| crystal | space group | system | method | remark | result | experimental value |
|---|---|---|---|---|---|---|
| tetragonal Pd<sub>4</sub>Zn<sub>3</sub>Al | I4/mmm | - | r2SCAN+SOC | - | calculated band gap 0.00 eV | - |
| monoclinic Pd<sub>5</sub>Au | C2/m | - | r2SCAN meta-GGA | - | density of states within about 0.2 eV of the Fermi level 1.716 states/eV per atom | - |
| rhombohedral HgIn<sub>4</sub>Sb<sub>4</sub>Se | R3m | +1.6% uniaxial strain parallel to [11-20] | SOGGA | - | energy relative to the unstrained cell 1.202 meV/atom; uniaxial stress, positive in tension 0.777 GPa | - |
| orthorhombic PtCuPTe<sub>2</sub> | Cmc2<sub>1</sub> | - | DFT (PBEsol) | - | bulk modulus 103 GPa | - |
| monoclinic Pt<sub>2</sub>IrNiSi<sub>4</sub> | Pm | - | DFT (PBEsol) | - | volume 13.9 Å³/atom | - |
| FeAuBi4 | P2/m | on the lattice of FeAuSb4 | BEEF-vdW | - | density of states within about 0.2 eV of the Fermi level 0.565 states/eV per atom | - |
| CuNiO2 | R-3m | on the lattice of CuFeO2 | vdW-DF-C09 | doubtful: a control may not isolate what it is meant to, or may not be quite as described | net moment 0.23 μB/atom | - |
| rhombohedral La<sub>2</sub>NiVO<sub>6</sub> | R-3 | at 4.5 gigapascals | DFT (PBEsol) | - | density of states within about 0.2 eV of the Fermi level 0.487 states/eV per atom; spin polarisation near the Fermi level -99.91 %; largest spin moment on one atom 1.385 μB | - |
| GaAl2BSb4 | Imm2 | - | PET-OMat-S (machine-learned potential) | - | lowest optical phonon at the zone centre (negative if imaginary) -71.81 cm⁻¹ | - |
| orthorhombic RuSb | Pnma | biaxially strained by +1.6% in the (010) plane | r2SCAN meta-GGA | - | calculated band gap 0.00 eV | unstrained RuSb (Pnma): band gap = 0 eV (a metal, no gap) |
| monoclinic SrCa<sub>3</sub>Ru<sub>2</sub>Ga<sub>2</sub> | Cm | - | r2SCAN+SOC | - | density of states within about 0.4 eV of the Fermi level 0.639 states/eV per atom | - |
| C18H14O2Se2 | P-1 | - | SevenNet-l3i5+D3(BJ) (machine-learned potential) | - | volume 10.9 Å³/atom | - |
| tetragonal PbO<sub>2</sub> (lead dioxide) | I4<sub>1</sub>/amd | (100) biaxial strain, ε<sub>∥</sub> = +3%, ε<sub>⊥</sub> = 0 | WC | - | density of states within about 0.2 eV of the Fermi level 0.759 states/eV per atom; energy relative to the unstrained cell 20.03 meV/atom; mean in-plane stress, positive in tension 5.610 GPa | - |
| monoclinic Sr<sub>2</sub>GeS<sub>4</sub> | P2<sub>1</sub>/m | - | HSE06 hybrid DFT | - | energy of formation -1.53 eV/atom | - |
| orthorhombic HgZn<sub>4</sub>S<sub>3</sub>Se<sub>2</sub> | Imm2 | - | r2SCAN meta-GGA | - | volume 22.0 Å³/atom | - |
| NbV3Mo2Si2 | Pmm2 | +1.5% uniaxial strain along [010] | HISS | - | volume 13.9 Å³/atom | - |